Formula & Space group & Case & measured & Theory & Calculated E$_{g}$ [eV] \\
\hline
γ-silicon nitride & #227 & shear strain of +1.8% between the [001] and [110] directions & unstrained Si3N4 (γ, spinel, Fd-3m): band gap = 5.05 eV (direct) & AM05 & 3.01 \\
zirconium oxide & #137 & uniaxial strain ∥ [110]: +3% & unstrained ZrO2 (tetragonal, P42/nmc): band gap = 5.8 eV & DFT-LDA & 3.65 \\
Al3In2N5 & R-3m & - & - & DFT (PBEsol) & 1.84 \\
GaAlO3 & R-3 & R-3 order with 25% unlike pairs & GaAlO3 (alloy, R-3c): band gap = 6.45 eV (film, XPS energy-loss onset) & HSE06@PBE & 5.48 \\
ScTaO4 & I-4m2 & - & - & HSE06 hybrid DFT & 4.16 \\
theta-aluminium oxide & - & biaxial ε$_{∥}$ = +1.5%, (001) plane & unstrained Al2O3 (θ, C2/m): band gap = 7.4 eV & GW (G0W0 from PBEsol) & 6.80 \\
indium(III) fluoride & #221 & - & InF3 (R-3c): band gap = 8.2 eV & PW91 & 3.60 \\
Sn$_{2}$GeSi$_{7}$ & #8 & +2% biaxial strain parallel to (010), zero out-of-plane strain & - & HSE06@PBE & 0.77 \\
Cs$_{2}$CuF$_{6}$ & #225 & uniaxial strain ∥ [111]: -2% & - & vdW-DF-cx & 0.00 \\
In$_{2}$GaSb$_{3}$ & #156 & - & - & DFT (PBE) & 0.00 \\
LaLuAl$_{2}$O$_{6}$ & #121 & - & - & DFT (PBE) & 3.81 \\
CdZnO2 & P-4m2 & - & - & PBE+D3(BJ) & 0.00 \\
C$_{2}$Si & #156 & - & - & DFT (PBE) & 1.30 \\
Ge$_{5}$S$_{3}$Te$_{2}$ & #166 & - & - & DFT (PBEsol) & 0.00 \\
Nb$_{2}$TaN$_{3}$ & #187 & - & - & r2SCAN meta-GGA & 0.00 \\
bismuth triselenide & - & two-dimensional structure & - & revPBE+D3 & 0.98 \\